First-principles data

Formula  Space group  Case  Theory  Remark  Result  observed
La2OS2  Ibam  neutral La self-interstitial (La_i), calculated in a cell of 30 atoms  PBEsol+D3  -  computed widest band gap in the vicinity of the Fermi level 1.055 eV; computed E_gap (HOMO-LUMO) 0.000 eV  -
In8SSe4Te3  P3m1  Bi-for-Se substitution (Bi_Se) (site 3 of 4), 1/12 substitution  SCAN+rVV10  doubtful: the moment doesn't fit the electron count, so bands are partly filled on this k-mesh  computed widest band gap in the vicinity of the Fermi level 0.354 eV; computed E_gap (HOMO-LUMO) 0.000 eV  -
AlBi2O6Sc  P21/c  Si-for-Bi substitution (Si_Bi), 1/8 substitution  HSE06  -  computed widest band gap in the vicinity of the Fermi level 1.948 eV; computed E_gap (HOMO-LUMO) 1.510 eV; total magnetization of the cell 1 μB  -
LaLi2NaP2  P-3m1  Cd-for-Li substitution (Cd_Li), 1/18 substitution  HSE06  -  computed widest band gap in the vicinity of the Fermi level 1.151 eV; computed E_gap (HOMO-LUMO) 0.000 eV  -
C3Si2Ti  Cm  neutral C self-interstitial (C_i), calculated in a cell of 48 atoms  evGW0@r²SCAN  -  computed widest band gap in the vicinity of the Fermi level 1.756 eV; computed E_gap (HOMO-LUMO) 1.756 eV  -
Sr2PbO4-type Cd2SnO4  -  Re substituting for Sn, 1 in 4  TPSSh  doubtful: the moment doesn't fit the electron count, so bands are partly filled on this k-mesh  computed widest band gap in the vicinity of the Fermi level 0.661 eV; computed E_gap (HOMO-LUMO) 0.000 eV; total magnetization of the cell 2.5 μB; maximum atom-resolved spin moment 2.114 μB  -
Na2AcYSe4  P2/m  Pb substituting for Na (site 1 of 2), 1 in 8  HSE06  -  computed widest band gap in the vicinity of the Fermi level 2.684 eV; computed E_gap (HOMO-LUMO) 0.000 eV  -
CdO4SnZn2  Pm  -  vdW-DF-cx  doubtful: a label or description may not fit the structure that was computed  computed widest band gap in the vicinity of the Fermi level 0.733 eV; computed E_gap (HOMO-LUMO) 0.733 eV  -
CdO4Sn3  P21/m  neutral Sn on the Cd site (Sn_Cd), calculated in a cell of 32 atoms  rVV10  -  computed widest band gap in the vicinity of the Fermi level 0.306 eV; computed E_gap (HOMO-LUMO) 0.306 eV  -
Ge3Si11  Cm  -  GFN1-xTB (tight binding)  -  computed widest band gap in the vicinity of the Fermi level 0.449 eV; computed E_gap (HOMO-LUMO) 0.449 eV  -
WAlO4  C2/m  Br substituting for O (site 2 of 3), 1 in 24  HISS  doubtful  computed widest band gap in the vicinity of the Fermi level 1.530 eV  -
F4NbOTl  C2  Zr-for-Nb substitution (Zr_Nb), 1/4 substitution  r2SCAN  -  computed widest band gap in the vicinity of the Fermi level 3.436 eV; computed E_gap (HOMO-LUMO) 0.000 eV  -
ordered Cd0.25Zn0.75Se  Cm  neutral Zn on the Cd site (Zn_Cd), calculated in a cell of 32 atoms  N12-SX  -  computed widest band gap in the vicinity of the Fermi level 2.148 eV; computed E_gap (HOMO-LUMO) 2.148 eV  Cd0.25Zn0.75Se (alloy, F-43m): band gap 2.46 eV (film, 15 K, photoluminescence)
As5Ga4In2Sb  C2  -  HSE06  -  computed widest band gap in the vicinity of the Fermi level 0.751 eV; computed E_gap (HOMO-LUMO) 0.751 eV  -
Al2Fe3Si3  P-1  -  B3PW91  -  computed widest band gap in the vicinity of the Fermi level 1.323 eV; computed E_gap (HOMO-LUMO) 1.323 eV  band gap 0.18 eV (polycrystal, Arrhenius plot of resistivity)
zircon-type AsO4Sc  -  Si-for-As substitution (Si_As), 16.7% Si-doped  r²SCAN+rVV10  -  computed widest band gap in the vicinity of the Fermi level 4.251 eV; computed E_gap (HOMO-LUMO) 0.173 eV  -